Gd3Sc5O12 in Ia-3d | HSE06 | computed band gap 5.54 eV
Ta4Ge in C2 | r2SCAN | theoretical density 15.06 g/cc | decomposition energy (negative if stable) 82 meV/atom | atomisation energy per atom 7.32 eV atom⁻¹ | electronic DOS g(EF) 0.71 per eV per atom
V2Fe4BeSi in P4/mmm | PBEsol | theoretical density 7.29 g/cc | decomposition energy (negative if stable) -76 meV/atom | electronic DOS g(EF) 0.08 per eV per atom
NaIn4As3 in R-3m | r²SCAN+rVV10 | theoretical density 5.32 g/cc | atomisation energy per atom 2.91 eV atom⁻¹ | electronic DOS g(EF) 0.111 per eV per atom
Ru2O5(100) surface in C2/c | r2SCAN | workfunction 6.72 eV
Ca3IrO6 in R-3 | r2SCAN | bulk modulus B0 115 GPa
BaN2 in I4/mmm | r2SCAN | volume per atom 18.7 Å3/atom; vs observed: BaN2 (C2/c): volume = 18.39 Å³/atom (295 K, diffraction)
InRuO3 in Cmcm | r2SCAN | net magnetization 0.00 μB/atom
Er2CrFe2Ge5 in Ibam | r2SCAN | volume per atom 16.8 Å3/atom
Zr2Zn2In in Cmmm, non-spin-polarized | r2SCAN | heat of formation -0.41 eV atom⁻¹
Ca2Ge2O6(O2) in P-1 | r2SCAN | computed band gap 1.06 eV
Ca2RuSbO7 in Imma | HSE06 | computed band gap 2.28 eV
ordered Tm2Se1.5S1.5 in I2_13 | r2SCAN (remark: 4f moments left out) | net magnetization 0.00 μB/atom
CuTiS2 in P2_1/m | r²SCAN+rVV10 | heat of formation -1.11 eV atom⁻¹
Ag2MnV3Se2S6 in R3m | r²SCAN+rVV10 | computed band gap 0.00 eV
Sc3Zr3Si2P4S24Cl in P1 | r²SCAN+rVV10 | theoretical density 2.71 g/cc | decomposition energy (negative if stable) 29 meV/atom | atomisation energy per atom 4.64 eV atom⁻¹
CrRu7Si8 in R3 | r2SCAN | volume per atom 13.0 Å3/atom
LaNi in Cmcm | r2SCAN | theoretical density 7.29 g/cc | atomisation energy per atom 4.55 eV atom⁻¹ | electronic DOS g(EF) 0.986 per eV per atom
Co2NbMoS6 in P-3m1 | r²SCAN+rVV10 | heat of formation -0.86 eV atom⁻¹
ordered In0.2Al0.8N in Cc | HSE06 | computed smallest valence-to-conduction band separation at the same k-point 4.13 eV | theoretical density 4.32 g/cc; vs observed: In0.2Al0.8N (alloy, P63mc): band gap = 4.24 eV (film, along c, 300 K, spectroscopic ellipsometry)
Cu3ZnO4 in P-1 | r2SCAN | largest atomic magnetic moment 0.60 μ_B | μ0M 0.00 T | ferromagnetic stabilization energy relative to the lowest competing magnetic order -51 meV per magnetic atom
Mn7Se8 in P-4m2 | r2SCAN | bulk modulus B0 17 GPa
Ba3Sr2La10Al6Mo4O35 in Immm | r2SCAN | bulk modulus B0 166 GPa
W9C in I4/mmm | r2SCAN | heat of formation 0.11 eV atom⁻¹
AuF4 in Fdd2 | HSE06+D3 | computed smallest valence-to-conduction band separation at the same k-point 2.12 eV | theoretical density 6.54 g/cc | decomposition energy (negative if stable) 63 meV/atom
V4MnNiIrSn in Pmm2 | r2SCAN | theoretical density 9.18 g/cc | decomposition energy (negative if stable) 155 meV/atom | atomisation energy per atom 4.85 eV atom⁻¹ | electronic DOS g(EF) 0.78 per eV per atom
Sc3NbN4 in P2/c | r2SCAN | theoretical density 5.32 g/cc | decomposition energy (negative if stable) 49 meV/atom | atomisation energy per atom 6.69 eV atom⁻¹ | electronic DOS g(EF) 0.27 per eV per atom
Cu2ZnO3 in F222 | r²SCAN+U | largest atomic magnetic moment 0.65 μ_B | μ0M 0.00 T | ferromagnetic stabilization energy relative to the lowest competing magnetic order -14 meV per magnetic atom
SrZnSn5 in C2/m | r2SCAN | theoretical density 5.75 g/cc | decomposition energy (negative if stable) 52 meV/atom | atomisation energy per atom 3.02 eV atom⁻¹ | electronic DOS g(EF) 0.12 per eV per atom
Na2Hg3Ge2(12-32) surface in R-3m | r2SCAN (remark: perhaps lowered by a distortion) | surface energy per unit area 0.24 J/m2
CrVO3 in Ibca | r²SCAN+U | bulk modulus B0 216 GPa
LiBC2O6 in C2 | r2SCAN | theoretical density 2.15 g/cc | decomposition energy (negative if stable) 25 meV/atom | atomisation energy per atom 5.81 eV atom⁻¹